- magnesium mercury sulfide MgHgS2 (Pmc2_1, no. 26): hybrid DFT (HSE06) theoretical E_g^dir 2.221 eV
- MgZn2Se2Te (Cm, no. 8): hybrid DFT (HSE06) theoretical E_g^dir 2.411 eV
- mercury bismuth arsenide HgBiAs, (11-20) film, ca. 8 Å thick: HSE12s theoretical E_g^dir 1.127 eV
- FrAt (francium astatide) (Pm-3m, no. 221), (110) surface plane, thickness t = 6.6 Å: hybrid DFT (HSE06) theoretical E_g^dir 3.464 eV
- ThIrBi intermetallic (F-43m, no. 216), (110) surface plane, thickness t = 9.6 Å: HISS theoretical E_g^dir 0.522 eV
- Y2HfO5 (Cmcm): HSE06@PBE theoretical E_g^dir 5.978 eV
- Cs2TiF4Cl2 (C2/m, no. 12), (010) surface plane, thickness t = 6.9 Å: DFT (PBEsol) theoretical E_g^dir 3.502 eV
- LuSeO3F (P2_1/m, no. 11): HISS theoretical E_g^dir 6.305 eV
- strontium cadmium antimonide Sr2CdSb2 (Cmc2_1, no. 36), (100) surface plane, thickness t = 9.5 Å: HISS theoretical E_g^dir 1.180 eV
- AlP (aluminum phosphide) (P4_2/mnm, no. 136), (001) surface plane, thickness t = 7.8 Å: DFT (PBEsol) theoretical E_g^dir 2.146 eV [measured: bulk AlP (F-43m): smallest direct gap = 3.6 eV (298 K, at zone centre)]
- Rb2NiS2 (Immm): hybrid DFT (HSE06) theoretical E_g^dir 3.079 eV
- HfO2 (Pbcn), (100) surface, 9.8 Å film: hybrid DFT (HSE06) theoretical E_g^dir 5.532 eV [measured: bulk HfO2 (phase not stated): smallest direct gap = 5.9 eV]
- In4AlP2Sb3 (Cm), (010) surface, 4.4 Å film: hybrid DFT (HSE06) theoretical E_g^dir 2.043 eV
- NaLiSeO4 (I-4, no. 82): DFT (r2SCAN) theoretical E_g^dir 5.056 eV
- SnZnS2 (Cm), sheet, 2 layers: HSE06+D3 theoretical E_g^dir 2.977 eV
- Pb3SSeTe (C2/m, no. 12), (100) surface plane, thickness t = 13.0 Å: hybrid DFT (HSE06) theoretical E_g^dir 1.246 eV
- Mg2Cd3Te5 (R3m), (11-20) surface, 4.6 Å film: DFT (PBEsol) theoretical E_g^dir 2.296 eV [measured: Cd0.6Mg0.4Te (alloy, F-43m): band gap = 2.35 eV (film, 5 K)]
- Cd3S2Se (P6_3mc, no. 186), (10-10) surface plane, thickness t = 3.6 Å: DFT (PBEsol) theoretical E_g^dir 1.807 eV
- IrAsTe (P2_1/c, no. 14): DFT (r2SCAN) theoretical E_g^dir 0.860 eV
- ScAgTe2O8 (Cmmm, no. 65), (010) surface plane, thickness t = 10.7 Å: hybrid DFT (HSE06) theoretical E_g^dir 1.117 eV
- cesium gold hydride Cs2AuH5 (I4mm, no. 107), (100) surface plane, thickness t = 15.5 Å: HSEsol theoretical E_g^dir 2.241 eV
- InAl2AsSb2 (Imm2, no. 44), (010) surface plane, thickness t = 19.4 Å: WC theoretical E_g^dir 0.985 eV
- radium cadmium phosphide RaCd2P2 (I4/mmm, no. 139): hybrid DFT (HSE06) theoretical E_g^dir 1.077 eV
- Ba3NF3 (P2_1/m, no. 11), (010) surface plane, thickness t = 6.0 Å: DFT-LDA theoretical E_g^dir 1.236 eV
- Ga3Al2P4Sb (Imm2, no. 44), (010) surface plane, thickness t = 7.9 Å: sX-LDA theoretical E_g^dir 1.224 eV
- Ga3Al2P3Sb2 (R3m, no. 160), (11-20) surface plane, thickness t = 8.1 Å: hybrid DFT (HSE06) theoretical E_g^dir 1.889 eV
- LiN3 (lithium azide) (R-3m, no. 166): sX-LDA theoretical E_g^dir 5.105 eV
- thallium indium fluoride TlInF3 (C2/m, no. 12), (110) surface plane, thickness t = 8.4 Å: hybrid DFT (HSE06) theoretical E_g^dir 3.832 eV
- orthorhombic magnesium tin nitride, (100) surface plane, thickness t = 14.8 Å: MS1 theoretical E_g^dir 0.545 eV [measured: bulk MgSnN2 (alloy, Fm-3m): band gap = 2.3 eV]
- Pb5SSe4 (I4/m, no. 87), (110) surface plane, thickness t = 13.6 Å: DFT (PBEsol) theoretical E_g^dir 0.849 eV
- Mg2HgZn2Se5 (R3m), (11-20) surface, 4.1 Å film: DFT (r2SCAN) theoretical E_g^dir 2.552 eV
- PtSbAs (P2_13, no. 198): hybrid DFT (HSE06) theoretical E_g^dir 0.820 eV, direction-averaged hole mass m_h (harmonic mean) 0.169 m0